First-principles data

With HSE, we obtain for Ag$_2$Co(SO$_4$)F$_3$ in P1 a calculated least direct gap of 2.01 eV. Calculations on Tm5OsTe4 in I4/m with r2SCAN+rVV10 (remark: 4f moments left out; the magnetic order is undecided) yield a magnetic moment of 0.10 μB/atom. Calculations on rock-salt TiN with r²SCAN yield a formation energy of -1.94 eV/atom. When it is measured, the formation enthalpy is -81 kcal/mol (NaCl type). With r2SCAN+U, we obtain for DyNiPtO4 in P1 (remark: 4f moments left out) a magnetic moment of 0.03 μB/atom. With r²SCAN, we obtain for NaSrI3 in R-3 a volume of 43.0 Å³/atom. With r²SCAN, we obtain for In$_2$B (indium boride) in P-1 (treated as non-magnetic) a calculated band gap of 0.00 eV. Calculations on CrNiSi (chromium nickel silicide) in Cmcm with r²SCAN yield a magnetic moment of 0.00 μB/atom. Calculations on Pt3Se2 in P-1 with r2SCAN+rVV10 yield a calculated band gap of 0.00 eV. With r²SCAN, we obtain for Ni$_5$B$_3$ (nickel boride) in Pnma a volume of 8.6 Å³/atom. Calculations on Cu$_3$SbS$_4$ in Pmn2$_1$ with r2SCAN+rVV10 yield a magnetic moment of 0.00 μB/atom. Calculations on AuV$_3$O$_6$ (gold vanadium oxide) in P2$_1$/c with r2SCAN+U yield a volume of 11.3 Å³/atom. Calculations on LiAlH$_4$ (lithium aluminum hydride) in Pbcn with r²SCAN yield a bulk modulus of 48 GPa. With r2SCAN+rVV10, we obtain for the (10-14) surface of K$_2$Sb$_2$Te$_3$ in R-3m (remark: perhaps lowered by a distortion) a surface energy of 0.03 J/m2. Calculations on the (211) surface of Zr3NbNi2 in Fd-3m (no spin) with r²SCAN yield a surface energy of 2.10 J/m2. Calculations on NbCO4 in Cmm2 with r2SCAN+rVV10 yield a magnetic moment of 0.00 μB/atom. Calculations on MnFe$_4$N$_5$ (manganese iron nitride) in R3m with r²SCAN yield a formation energy of -0.20 eV/atom. With r²SCAN, we obtain for HfSi6 in Cmcm a density of 4.30 g/cm³, an energy above competing phases of 40 meV/atom, a cohesive energy of 5.11 eV/atom and a states at Fermi level of 0.11 per eV per atom. With r²SCAN, we obtain for CoAlO$_3$ (cobalt aluminum oxide) in R32 (treated as non-magnetic) a density of 5.25 g/cm³ and a cohesive energy of 5.66 eV/atom. With r2SCAN+rVV10, we obtain for the Sc-Al-Bi compound ScAl$_4$Bi$_4$ in Pm a volume of 25.1 Å³/atom. Calculations on TiIn$_2$C (titanium indium carbide) in C2 with r²SCAN yield a volume of 18.3 Å³/atom. With r²SCAN, we obtain for BaZrO3 in I4/mcm a shear modulus of 97 GPa and a Young's modulus of 243 GPa. Experimentally, BaZrO3 (Pm-3m) has a Young's modulus of 240.5 GPa (polycrystal, 96% dense, 298 K). Experimentally, BaZrO3 (cubic perovskite, Pm-3m) has a shear modulus of 103 GPa. Calculations on NiFe2SiO6 in C2/m with r2SCAN+U yield a density of 4.80 g/cm³ and an energy above competing phases of 25 meV/atom. With r2SCAN+rVV10, we obtain for AlNbIrTe$_5$ (aluminum niobium iridium telluride) in P2$_1$/m a density of 7.14 g/cm³, an energy above competing phases of 41 meV/atom, a cohesive energy of 4.30 eV/atom and a states at Fermi level of 0.18 per eV per atom. With r²SCAN, we obtain for the (105) surface of Sr2Mn2ZnAs2O2 in I4/mmm an ionization potential of 3.52 eV.